Ca₆MoTeO₁₂ in R3̄, no. 148 by DFT-r2SCAN => density 3.91 g/cm³, cohesion energy 5.50 eV/atom
NaAgF₂ in Fd3̄m, no. 227 by DFT-r2SCAN => calculated band gap 1.91 eV
LuAl₃C₃ in P6₃/mmc, no. 194 by DFT-r2SCAN => formation energy from the elements -0.47 eV/atom
LaGdAl₂O₆ in R32, no. 155 by DFT-r2SCAN => maximum local magnetic moment 6.88 μ_B, saturation magnetisation μ_0M_s 0.77 T, energy advantage of parallel spin alignment over the best alternative arrangement 0.0 meV per magnetic atom
SrCo₂TeO₆ in P3̄1c, no. 163 by r2SCAN+U => volume per atom 13.9 Å³/atom
MnIr₂B₃ in P6̄2m, no. 189 by DFT-r2SCAN => formation energy from the elements -0.19 eV/atom
thortveitite-type manganous pyrophosphate in C2/m, no. 12 by r2SCAN+rVV10 => volume per atom 11.3 Å³/atom [measured: volume 11.45 Å³/atom (diffraction)]
SrSO4 in I41/a by DFT-HSE06 => volume per atom 12.9 Å³/atom [measured: SrSO4 (Pnma): volume 12.83 Å³/atom (diffraction)]
RbCuCl₂F in C2/c, no. 15 by DFT-r2SCAN => volume per atom 23.6 Å³/atom
V₃NF₅ in Pmn2₁, no. 31 by a study of an altermagnet's splitting in HSE06 (with r2SCAN's k-mesh correction) => mean AM spin splitting at the HSE06 level 0.039 eV
GaSe in C2/m by HSE06+D3 => calculated Eg^dir 2.08 eV, density 5.24 g/cm³, E_hull (compound itself excluded from the hull) 15 meV/atom [measured: GaSe (hexagonal (lamellar)): density 5.01 g/cm³; GaSe (phase not stated): smallest direct gap 2.11 eV (77 K, at zone centre, electroreflectance)]
Ni₂Mn₃O₈ in R3m, no. 160 by DFT-r2SCAN => maximum local magnetic moment 2.49 μ_B, saturation magnetisation μ_0M_s 0.00 T, energy advantage of parallel spin alignment over the best alternative arrangement -72 meV per magnetic atom
Ti₃AuN in Pm3̄m, no. 221 by DFT-PBEsol (remark: the magnetic order is undecided) => total magnetic moment per atom 0.10 μB/atom
MoNiP₂ in P6₃/mmc, no. 194 by DFT-r2SCAN => shear modulus 116.8 GPa, modulus of elasticity 293 GPa
NiMnWO₆ in P3̄1c, no. 163 by DFT-PBE => maximum local magnetic moment 2.26 μ_B, saturation magnetisation μ_0M_s 0.12 T, energy advantage of parallel spin alignment over the best alternative arrangement -112.1 meV per magnetic atom
In2ZrI6 in P21/c by DFT-r2SCAN => total magnetic moment per atom 0.00 μB/atom